First-principles data

Formula	Space group	System	Theory	Result	lab value
antifluorite Li2Te	Fm-3m	-	GGA-PBEsol	shear modulus (Hill average) 18.82 GPa; Young's modulus (Hill average) 45.88 GPa; elastic constant C11 48.14 GPa; elastic constant C12 16.79 GPa; elastic constant C44 21.25 GPa	-
cubic VRuSi	F4̄3m	-	PET-OMAD-S (machine-learned potential)	shear modulus (Hill average) 39.07 GPa; Young's modulus (Hill average) 110.1 GPa; elastic constant C11 242.0 GPa; elastic constant C12 181.3 GPa; elastic constant C44 46.26 GPa; Poisson's ratio (Hill average) 0.409	-
trigonal WSiC₂	P3m1	-	PET-MAD-S 1.6 (machine-learned potential)	shear modulus (Hill average) 76.51 GPa; Young's modulus (Hill average) 207.2 GPa; elastic constant C11 370.4 GPa; elastic constant C12 157.8 GPa; elastic constant C13 143.3 GPa; elastic constant C33 526.7 GPa	-
rhombohedral Hf₂MgB₆	R3̄m	-	PET-OMAD-S (machine-learned potential)	shear modulus (Hill average) 187.6 GPa; Young's modulus (Hill average) 431.8 GPa; highest zone-centre vibration of the computed cell 811.2 cm⁻¹; energy of mixing from MgB2 and HfB2 in the P6/mmm structure 16.58 meV/atom; Poisson's ratio (Hill average) 0.151; longitudinal speed of sound in a polycrystal 7.319 km/s	-
cubic KCaF₃	Pm3̄m	-	GGA-PBEsol	shear modulus (Hill average) 26.78 GPa; Young's modulus (Hill average) 68.80 GPa; elastic constant C11 121.2 GPa; elastic constant C12 19.24 GPa; elastic constant C44 16.87 GPa; highest zone-centre vibration of the computed cell 490.1 cm⁻¹	-
rhombohedral BaSiF₆	R3̄m	-	GGA-PBEsol	shear modulus (Hill average) 27.66 GPa; Young's modulus (Hill average) 72.10 GPa; elastic constant C11 102.4 GPa; elastic constant C12 42.38 GPa; elastic constant C13 32.10 GPa	-
beta-HgS	F4̄3m	-	PET-OMAD-S (machine-learned potential)	shear modulus (Hill average) 13.85 GPa; Young's modulus (Hill average) 38.50 GPa; elastic constant C11 67.40 GPa; elastic constant C12 53.93 GPa; elastic constant C44 22.34 GPa; Poisson's ratio (Hill average) 0.390	C11 81.3 GPa (cubic), C12 62.2 GPa (cubic), C44 26.4 GPa (β, 300 K)
wurtzite InN	P63mc	-	GGA-PBEsol	shear modulus (Hill average) 54.31 GPa; Young's modulus (Hill average) 143.8 GPa; elastic constant C11 215.9 GPa; elastic constant C12 107.5 GPa; elastic constant C13 88.77 GPa; elastic constant C33 222.9 GPa	C12 104 GPa (298 K); InN (P63mc): C11 225 GPa (film, grazing-incidence inelastic x-ray scattering), C13 108 GPa (film, grazing-incidence inelastic x-ray scattering), C33 265 GPa (film, grazing-incidence inelastic x-ray scattering)
tetragonal AgInTe₂	I4̄2d	-	GGA-PBEsol	shear modulus (Hill average) 14.41 GPa; Young's modulus (Hill average) 39.04 GPa; elastic constant C11 56.29 GPa; elastic constant C12 38.72 GPa; elastic constant C13 38.85 GPa; elastic constant C33 56.09 GPa	-
monoclinic Na₂LiY₃S₆	C2/m	-	PET-OMAD-S (machine-learned potential)	shear modulus (Hill average) 27.94 GPa; Young's modulus (Hill average) 69.97 GPa; highest zone-centre vibration of the computed cell 275.3 cm⁻¹; energy of mixing from NaYS2 and LiYS2 in the R-3m structure 9.142 meV/atom; Poisson's ratio (Hill average) 0.252; longitudinal speed of sound in a polycrystal 5.046 km/s	-
cubic RuRhAgAl	F4̄3m	-	MACE-MPA-0 (machine-learned potential)	shear modulus (Hill average) 50.59 GPa; Young's modulus (Hill average) 137.5 GPa; elastic constant C11 214.6 GPa; elastic constant C12 137.2 GPa; elastic constant C44 60.47 GPa; Poisson's ratio (Hill average) 0.359	-
cubic RuSe₂	-	at 1.5 GPa	GGA-PBEsol	shear modulus (Hill average) 104.7 GPa; Young's modulus (Hill average) 260.1 GPa; elastic constant C11 358.2 GPa; elastic constant C12 73.73 GPa; elastic constant C44 85.07 GPa	-
AlB2-type NbB₂	-	-	PET-OMAD-S (machine-learned potential)	shear modulus (Hill average) 184.1 GPa; Young's modulus (Hill average) 444.4 GPa; elastic constant C11 523.2 GPa; elastic constant C12 99.28 GPa; elastic constant C13 175.4 GPa; elastic constant C33 344.4 GPa	Young's modulus 637 GPa (298 K)
γ''-NbNi₃	-	-	PET-OMAD-S (machine-learned potential)	shear modulus (Hill average) 98.62 GPa; Young's modulus (Hill average) 256.0 GPa; elastic constant C11 305.6 GPa; elastic constant C12 176.5 GPa; elastic constant C13 155.7 GPa; elastic constant C33 315.9 GPa	-
AlBN2	P-4m2	-	PET-OMAD-S (machine-learned potential)	shear modulus (Hill average) 165.6 GPa; Young's modulus (Hill average) 410.1 GPa; elastic constant C11 538.5 GPa; elastic constant C12 52.70 GPa; elastic constant C13 168.9 GPa; elastic constant C33 495.8 GPa	-
rhombohedral Al₄C₃	-	-	GGA-PBEsol	shear modulus (Hill average) 114.2 GPa; Young's modulus (Hill average) 278.6 GPa; elastic constant C11 330.4 GPa; elastic constant C12 120.3 GPa; elastic constant C13 54.67 GPa	-
antifluorite Na2S	Fm-3m	-2% biaxial strain in the (001) plane	GGA-PBEsol	shear modulus (Hill average) 18.92 GPa; Young's modulus (Hill average) 47.76 GPa; energy relative to the unstrained cell 4.033 meV/atom; mean in-plane stress, positive in tension -1.308 GPa; Poisson's ratio (Hill average) 0.262	-
LiCuGa2Te4	I-4	-	PET-OMAD-S (machine-learned potential)	shear modulus (Hill average) 17.44 GPa; Young's modulus (Hill average) 45.76 GPa; highest zone-centre vibration of the computed cell 361.7 cm⁻¹; energy of mixing from LiGaTe2 and CuGaTe2 in the I-42d structure 6.583 meV/atom; Poisson's ratio (Hill average) 0.312; longitudinal speed of sound in a polycrystal 3.448 km/s	-
antifluorite K₂Se	-	-	PET-OMAD-S (machine-learned potential)	shear modulus (Hill average) 7.73 GPa; Young's modulus (Hill average) 19.98 GPa; elastic constant C11 27.57 GPa; elastic constant C12 10.27 GPa; elastic constant C44 7.17 GPa; highest zone-centre vibration of the computed cell 143.1 cm⁻¹	-
zincblende ZnO	-	+1% uniaxial strain along [001]	GGA-PBEsol	shear modulus (Hill average) 38.95 GPa; Young's modulus (Hill average) 107.3 GPa; energy relative to the unstrained cell 0.153 meV/atom; Poisson's ratio (Hill average) 0.378; longitudinal speed of sound in a polycrystal 5.880 km/s	unstrained ZnO (P63mc): shear modulus 45.5 GPa (298 K, isotropic average from single-crystal elastic constants), Poisson's ratio 0.34, longitudinal speed of sound 6340 m/s, or 6.34 km/s; unstrained ZnO (hexagonal, P63mc): Young's modulus 122 GPa (polycrystal, 293 K)
NbFeSb	F-43m	at 12 GPa	GGA-PBEsol	shear modulus (Hill average) 101.7 GPa; Young's modulus (Hill average) 266.7 GPa; elastic constant C11 420.5 GPa; elastic constant C12 143.9 GPa; elastic constant C44 82.58 GPa	-
monoclinic YIn₂Cu₃O₆	C2/m	-	PET-OMAD-S (machine-learned potential)	shear modulus (Hill average) 31.27 GPa; Young's modulus (Hill average) 86.74 GPa; highest zone-centre vibration of the computed cell 655.6 cm⁻¹; energy of mixing from YCuO2 and InCuO2 in the R-3m structure 23.49 meV/atom; Poisson's ratio (Hill average) 0.387; longitudinal speed of sound in a polycrystal 5.351 km/s	-
CaScSiH	P-6m2	-	PET-MAD-S 1.6 (machine-learned potential)	shear modulus (Hill average) 28.52 GPa; Young's modulus (Hill average) 73.57 GPa; Poisson's ratio (Hill average) 0.290; longitudinal speed of sound in a polycrystal 6.278 km/s; transverse speed of sound in a polycrystal 3.416 km/s; elastic Debye temperature 422.3 K	-
chalcopyrite CuAlS₂	-	-	PET-OMAD-S (machine-learned potential)	shear modulus (Hill average) 32.94 GPa; Young's modulus (Hill average) 87.79 GPa; elastic constant C11 113.2 GPa; elastic constant C12 73.29 GPa; elastic constant C13 74.68 GPa; elastic constant C33 114.9 GPa	-
WIr2Al	P4/mmm	-	PET-MAD-S 1.6 (machine-learned potential)	shear modulus (Hill average) 149.4 GPa; Young's modulus (Hill average) 370.1 GPa; elastic constant C11 476.9 GPa; elastic constant C12 84.22 GPa; elastic constant C13 163.7 GPa; elastic constant C33 349.8 GPa	-
tetragonal HfSiO	P4/nmm	-	PET-OMAD-S (machine-learned potential)	shear modulus (Hill average) 107.7 GPa; Young's modulus (Hill average) 270.1 GPa; elastic constant C11 313.9 GPa; elastic constant C12 127.1 GPa; elastic constant C13 83.41 GPa; elastic constant C33 438.9 GPa	-
trigonal HfSiC₂	P3m1	-1.6% uniaxial strain along [1-100]	GGA-PBEsol	shear modulus (Hill average) 59.15 GPa; Young's modulus (Hill average) 159.5 GPa; energy relative to the unstrained cell 2.299 meV/atom; uniaxial stress, positive in tension -3.354 GPa; Poisson's ratio (Hill average) 0.348	-
tetragonal Ta₂Be	I4/mcm	-	PET-OMAD-S (machine-learned potential)	shear modulus (Hill average) 98.92 GPa; Young's modulus (Hill average) 249.1 GPa; elastic constant C11 282.2 GPa; elastic constant C12 93.53 GPa; elastic constant C13 135.5 GPa; elastic constant C33 258.5 GPa	-
elpasolite Cs₂NaScF₆	-	-	PET-OMAD-S (machine-learned potential)	shear modulus (Hill average) 20.54 GPa; Young's modulus (Hill average) 52.27 GPa; elastic constant C11 60.65 GPa; elastic constant C12 27.06 GPa; elastic constant C44 23.50 GPa; Poisson's ratio (Hill average) 0.272	-
rhombohedral Hf₂CP	R3m	-	SevenNet-0 (machine-learned potential)	shear modulus (Hill average) 22.87 GPa; Young's modulus (Hill average) 64.61 GPa; elastic constant C11 155.9 GPa; elastic constant C12 94.19 GPa; elastic constant C13 96.95 GPa; elastic constant C33 239.9 GPa	-
antifluorite Ca₂Ge	-	-	PET-OMAD-S (machine-learned potential)	shear modulus (Hill average) 18.17 GPa; Young's modulus (Hill average) 45.95 GPa; elastic constant C11 66.46 GPa; elastic constant C12 15.56 GPa; elastic constant C44 14.46 GPa; highest zone-centre vibration of the computed cell 213.1 cm⁻¹	-
orthorhombic Mo₂CoNi	Pmmm	-	SevenNet-0 (machine-learned potential)	shear modulus (Hill average) 35.77 GPa; Young's modulus (Hill average) 102.7 GPa; Poisson's ratio (Hill average) 0.435; longitudinal speed of sound in a polycrystal 5.652 km/s; transverse speed of sound in a polycrystal 1.913 km/s; elastic Debye temperature 274.5 K	-